Computed values

formula	symmetry	system	theory	remark	result	expt.
MoTiCrAuO6	Pmn21	-	r2SCAN+U	-	mean atomic volume 13.4 Å3/atom	-
hafnium zinc phosphide (HfZnP)	P3m1	-	r2SCAN+rVV10	-	net magnetic moment μ 0.00 μB per atom	-
ScHfSi	Pmc21	-	r²SCAN	the magnetic order is undecided	highest magnetic moment on any atom 0.08 μB; magnetic polarization J 0.02 T; abs((N_↑ − N_↓)/(N_↑ + N_↓)) at EF 4 %; energy by which FM order is favored over the best competing order 1 meV per magnetic atom	-
titanium ruthenium gallium germanide (Ti3RuGa2Ge3)	Pmmm	-	r²SCAN	-	net magnetic moment μ 0.00 μB per atom	-
potassium mercury arsenide (KHgAs)	P63/mmc	(11-24) surface plane	r2SCAN+rVV10	-	ionisation energy 3.92 eV	-
Be2SiO4 (beryllium orthosilicate)	Pmn21	-	HSE	-	calculated smallest valence-to-conduction band separation at the same k-point 8.12 eV	Be2SiO4 (R-3): band gap 8.5 eV (single crystal, 300 K, estimate from VUV reflection and luminescence excitation spectra)
vanadium oxide (V4O5)	I4/m	-	r2SCAN+U	-	altermagnetic (AM) stabilisation energy ΔE = min(E_non-AM) − min(EAM) -25.7 meV per magnetic atom	-
cadmium cobalt iron oxide (Cd3Co3Fe2O12)	Ia-3d	-	r2SCAN+U	-	shear modulus μ 48 GPa; Young modulus 130 GPa	-
calcium neodymium tin oxide (Ca2Nd2Sn2O)	I4/mmm	-	GGA-PBEsol	-	shear modulus μ 30 GPa; Young modulus 76 GPa	-
Sr2GeO3	Pnma	-	r²SCAN	-	formation energy per atom -2.56 eV/atom	-
mercury beryllium sulfide (Hg3BeS4)	P1	-	r2SCAN+rVV10	-	calculated bandgap energy 0.12 eV	-
Re2W3B4C3	R3m	-	r²SCAN	-	shear modulus μ 258.9 GPa; Young modulus 632 GPa	-